Simulation summary

orthorhombic ordered Ta2Mo0.5W0.5 (Cmmm); EAM (force field); volume per atom 17.1 Å^3/atom
Ba2ZnWO6 (Fm-3m), +3.6% biaxial strain in the (110) plane; PET-OMAD-S (machine-learned potential); volume per atom 13.9 Å^3/atom; vs observed: unstrained Ba2ZnWO6 (Fm-3m): volume = 13.37 Å³/atom (diffraction)
hexagonal Mn5Rh (P-62m); OFR2; formation energy from the elements 0.04 eV atom⁻¹
tetragonal LaCo2Ga2B (P4/mmm), applied [100]–[001] shear of +2.25%; r2SCAN; net spin moment 0.30 Bohr magnetons per atom
Ti2ZnGa (P4/mmm); r2SCAN+rVV10; formation energy from the elements -0.41 eV atom⁻¹
monoclinic In3AlN3As (Pm); r2SCAN (remark: without LO-TO splitting); top zone-centre optical mode 647 cm^-1
orthorhombic BaCu3O4 (Cmmm), +1.5% [001] uniaxial strain; r2SCAN (remark: doubtful: two programs disagree under PBEsol); longest Cu bond length in the first coordination shell 1.935 angstrom
B2 YZn (Pm-3m), under 2 GPa; PBEsol; volume per atom 21.2 Å^3/atom; vs observed: YZn (Pm-3m) at ambient pressure: volume = 22.90 Å³/atom (diffraction)
tetragonal Ca2AlNbO6 (I4/m), constrained to the Sr2AlNbO6 lattice; SevenNet-l3i5 (machine-learned potential) (remark: without LO-TO splitting); top zone-centre optical mode 768 cm^-1
triclinic ScSe2 (P-1); MS-B86bl; volume per atom 25.5 Å^3/atom
tetragonal ordered Hf0.25Zr0.5Ti0.25O2 (P-42m); HSE06; calculated energy band gap 5.14 eV
rhombohedral ordered IrSbSe0.75S0.25 (R3); HSE06; calculated min. direct gap 2.124 eV
MgZnSSe (P-4m2), +2% biaxial strain in the (001) plane; r2SCAN; lowest Γ-point phonon frequency excluding acoustic modes (imaginary reported as negative) 59.79 cm^-1; direction-averaged optical dielectric constant 4.902; orientationally averaged refractive index in the long-wavelength limit 2.214; birefringence (ne − no) -0.053
monoclinic rubidium bisulfide (P21/m), constrained to the CsHS lattice; HSE06; calculated energy band gap 3.89 eV
rhombohedral LaFClI (R3m), +1.5% equibiaxial strain in (0001), other strain components zero; HSE06+D3; nearest-neighbor distance averaged over all atoms 2.818 angstrom; distance from chlorine to the closest atom in its first coordination shell 2.980 angstrom; longest Cl bond length in the first coordination shell 2.987 angstrom
cubic LiTiPtIn (F-43m); PBEsol; static relative permittivity 30.3